With AM05, we obtain for iron substituting for germanium (site 3 of 3) in wollastonite-type CaGeO3 (1-in-6 replacement) (remark: doubtful: it includes the strain energy of another functional's geometry) a substitution energy E_sub of 1.92 eV. With r2SCAN meta-GGA, we obtain for the (100) surface of Nb2VSi2 in P4/mbm (13.0 Å thin film) an average nearest-neighbour interatomic distance of 2.491 Å, a vertical distance between the film's topmost and bottommost nuclei of 11.72 Å and a minimum atomic pair distance r_min of 2.400 Å. Calculations on Pb substituting for Ag in Mg3Ag2Ga9 in C2/m (1 in 4) with r2SCAN meta-GGA yield a substitution energy E_sub of 1.46 eV. With optB88-vdW, we obtain for a neutral titanium self-interstitial in Ti5Te8 in C2/m (supercell of 26 atoms) a D(E) averaged from about 0.4 eV below to about 0.4 eV above EF of 0.975 states/eV per atom. In the lab, CuAl2O4 (Fd-3m) shows a volume of 9.33 Å³/atom (diffraction). Calculations on CuAl2O4 in Fd-3m with DFT (PBEsol) yield a volume per atom of 9.4 Å3/atom. With TM, we obtain for a neutral cobalt antisite on the molybdenum site in TiVMoCo in F-43m (pure-element reservoirs, 32-atom supercell) (remark: doubtful: it includes the strain energy of another functional's geometry) an E_form of -0.09 eV. With rVV10, we obtain for HfMo2Ti2S5Se5 in Cm a total magnetic moment per atom of 0.03 Bohr magnetons per atom. With DFT (PBEsol), we obtain for AgAlSeSO8 in Cm a conduction-band effective mass of 0.59 m₀.